{"formula": "BaSrHf2O6", "sg": "No. 125", "xc": "HSE06@PBE", "calculated band gap [eV]": 5.56}
{"formula": "MoSeTe", "sg": "No. 186", "case": "(0001) in-plane biaxial strain of +1.5%", "xc": "HSE06@PBE", "calculated band gap [eV]": 0.99}
{"formula": "HgMg5Se2Te4", "sg": "P3m1", "xc": "HSE06", "calculated band gap [eV]": 1.40}
{"formula": "ordered Ga1.5Al0.5O3", "sg": "No. 8", "case": "P = 2.5 GPa", "xc": "HSE06@PBE", "calculated band gap [eV]": 4.28, "expt.": "Ga1.5Al0.5O3 (alloy, monoclinic beta, C2/m): band gap = 5.15 eV (film, XPS energy loss onset)"}